Q: What does TASK give for La₂MgPbO₅ (Immm, no. 71) (on the lattice of BaMgLa2O5)?
A: The CBM effective mass is 0.55 m_0.

Task: estimate the vdW-DF3-opt2 result for Ag₂BeGeS₄ (I-42m, no. 121) (remark: doubtful).
Answer: hole effective mass m_h* harmonically averaged over directions 0.322 m_0

Q: What does DFT (PBEsol) give for MgCd₄STe₄ (Cm, no. 8)?
A: The hole effective mass m_h* harmonically averaged over directions is 0.200 m_0.

Task: estimate the DFT (PBEsol) result for GaB4P5 (R3m) (-1% biaxial strain in the (0001) plane).
Answer: electronic DOS in a window of about ±0.2 eV centered on the Fermi energy 0.117 states/eV per atom, strain energy 2.636 meV per atom and mean biaxial stress (tension positive) -3.375 GPa

Task: estimate the HSE06 hybrid DFT result for BiMgKI₆ (P312, no. 149) (+1% biaxial strain in the (0001) plane).
Answer: strain component in the direction normal to (0001) -1.299 %

Q: What does DFT (PBEsol) give for PbAg₂GeO₄ (P-6m2, no. 187)?
A: The V/N is 15.6 Å³/atom.

Q: What does HSE06+D3 give for MgGeO3 (P21/m) (at 3 GPa)?
A: The computed band gap E_g is 5.23 eV.
In experiments on MgGeO3 (Pbca) at ambient pressure, the optical gap is 5.68 eV (polycrystal, 295 K, diffuse reflectance).

Q: What does DFT-LDA give for HgCsCl₃ (Pm-3m, no. 221) (on the lattice of CsPbCl3)?
A: The computed band gap E_g is 0.00 eV.

Task: estimate the r2SCAN meta-GGA result for Ru₆TaTi₅ (Cmmm, no. 65) (-1% biaxial strain in the (100) plane).
Answer: V/N 14.5 Å³/atom

Q: What does HSE06 hybrid DFT give for Ga₃Ti₅ (Cmmm, no. 65)?
A: The E_form is -0.41 eV per atom.

Q: What does WC give for Sn₂In₂Au₅ (P-3m1, no. 164) (at 1 GPa) (remark: doubtful)?
A: The electronic DOS in a window of about ±0.2 eV centered on the Fermi energy is 0.329 states/eV per atom.

Task: estimate the r2SCAN meta-GGA result for tetragonal Cu₃AsS₄ (-1.2% biaxial strain in the (100) plane).
Answer: V/N 17.9 Å³/atom
Experiment gives unstrained Cu3AsS4 (Pmn21) a volume of 18.37 Å³/atom (diffraction).